DFT results

SnNiCuCo in F-43m | DFT-LDA (remark: doubtful: it includes the strain energy of another functional's geometry) | heat of formation: 0.06 eV/atom
GaYCaO4 in I4mm | r2SCAN meta-GGA (remark: doubtful: it includes the strain energy of another functional's geometry) | heat of formation: -2.97 eV/atom
SiC (silicon carbide) in P3m1, +2.25% shear strain between [0001] and [1-100] | DFT-LDA | calculated lowest direct band-gap energy E_dir: 2.765 eV; vs measured: unstrained SiC (3C, F-43m): smallest direct gap 5.8 eV (X5v-X1c critical point transition, assigned with band calculation, reflectivity)
Sm2Gd3Si10 in P6/mmm | PBE+U | heat of formation: -0.53 eV/atom
MnTe (manganese(II) telluride) in P63/mmc, +2% biaxial strain in the (0001) plane, other dimensions held | r2SCAN meta-GGA | net magnetization: 0.00 Bohr magnetons per atom
WNbGeSi3 in Amm2, +3.6% biaxial strain in the (100) plane | rSCAN | DOS within ~0.2 eV of EF: 0.267 states/eV per atom
Al2LuLaO6 in P-3m1 | MACE-MPA-0 (machine-learned potential) | bulk modulus B0: 151 GPa
CsCl-type RuHf | PET-MAD-S 1.6 (machine-learned potential) | mean atomic volume: 17.0 A^3/atom; vs measured: volume 16.90 Å³/atom (diffraction)
Ti2Zr3HfN6 in P-3m1, +3% uniaxial strain along [11-20] | GGA-PBE | DOS within ~0.4 eV of EF: 0.350 states/eV per atom
Ag2CO3 (silver(I) carbonate) in C2/m | GGA-PBEsol | calculated lowest direct band-gap energy E_dir: 0.293 eV
ZrEuS3 in Pnma | PBE+U | mean atomic volume: 23.6 A^3/atom; vs measured: volume 22.28 Å³/atom (296 K, diffraction)
Al2NiTa in Fm-3m | GGA-PBE | DOS within ~0.2 eV of EF: 0.851 states/eV per atom | ⟨vF⟩: 3.038 10⁵ m/s
zinc-blende GaP in F-43m | B3LYP | calculated bandgap: 2.80 eV; vs measured: band gap 2.25 eV (p-type)
EuGe2 (europium digermanide) in P6/mmm | DFT-LDA (remark: doubtful) | DOS within ~0.2 eV of EF: 0.764 states/eV per atom | spin polarization ratio near the Fermi energy: 47.81 %
ordered Zr0.5Ti0.5O2 in Pnc2 | GGA-PBEsol | lowest optical-branch frequency at the BZ center (negative for an imaginary mode): 101.9 cm⁻¹ | mean clamped-ion dielectric constant: 6.059 | mean long-wavelength refractive index: 2.462; vs measured: Zr0.5Ti0.5O2 (Pbcn): refractive index 2.2 (film, at 500 nm)
Mo2VSc in P2/m, -1.5% biaxial strain in the (010) plane | revPBE | mean atomic volume: 16.4 A^3/atom
PtTaMn6N2 in P4/mmm | GGA-PBE (remark: doubtful) | DOS within ~0.2 eV of EF: 0.732 states/eV per atom | spin polarization ratio near the Fermi energy: 6.93 % | max. atomic spin moment ms: 3.328 Bohr magnetons
AgCsF2 in P4/mmm | PET-MAD-S 1.6 (machine-learned potential) | bulk modulus B0: 39 GPa
TaTiSiGe in Pm | PET-OMat-S (machine-learned potential) | heat of formation: -0.46 eV/atom
WSe2 (tungsten diselenide), nanosheet, on the lattice of PtSe2 | GGA-PBEsol | work function: 4.94 eV
Sn3Pb3Ca2 in P-4m2, -1.5% biaxial strain in the (001) plane | GGA-PBEsol | strain component in the direction normal to (001): 1.941 %
AuLaCaSi3 in Amm2, -1.5% biaxial strain in the (001) plane | GGA-PBE (remark: doubtful) | DOS within ~0.4 eV of EF: 0.417 states/eV per atom
Cr2CuS2Te2 in Cm, -1.5% biaxial strain in the (100) plane | MACE-MPA-0 (machine-learned potential) | strain energy: 2.933 meV atom⁻¹ | mean biaxial stress (tension positive): -1.525 GPa
In3AlPSb3 in R3m | r2SCAN meta-GGA | Debye temperature (elastic): 241.6 K
MoS2, sheet | r2SCAN meta-GGA | work function: 5.28 eV
SnCdCu2O4 in C2/m, +1% biaxial strain in the (001) plane | MACE-MPA-0+D3(BJ) (machine-learned potential) | mean atomic volume: 14.5 A^3/atom
NbZrPbSnO6 in Imm2, -1.5% uniaxial strain along [100] | SevenNet-l3i5 (machine-learned potential) | mean atomic volume: 14.6 A^3/atom
NiMgO2 in C2/m, -0.75% biaxial strain in the (001) plane | GGA-PBE (remark: doubtful) | unit-cell parameter a: 15.38 angstrom | b-axis length: 2.971 angstrom | c lattice constant: 5.165 angstrom | calculated density: 5.134 g/cm3 | avg. NN distance rNN: 2.092 angstrom | shortest center-to-vertex distance in the Mg coordination polyhedron: 2.090 angstrom
LaSb (lanthanum antimonide) in I4/mmm, on the lattice of NdSb | r2SCAN meta-GGA | calculated bandgap: 0.00 eV; vs measured: unstrained LaSb (NaCl type, Fm-3m): band gap 0 eV (a metal, no gap)
ordered Ge0.25Si0.75 in C2/m, at 3 GPa | r2SCAN meta-GGA | calculated lowest direct band-gap energy E_dir: 1.047 eV
Zn2MgO3 in Cm, Cm order with 44% unlike pairs | GGA-PBEsol | calculated lowest direct band-gap energy E_dir: 1.385 eV; vs measured: Zn2MgO3 (alloy, P63mc): band gap 3.99 eV (film, optical transmission)
ordered Mg0.5Zn0.5Se in P3m1 | MACE-MPA-0+D3(BJ) (machine-learned potential) (remark: without LO-TO splitting) | highest optical phonon frequency at Γ: 289 cm⁻¹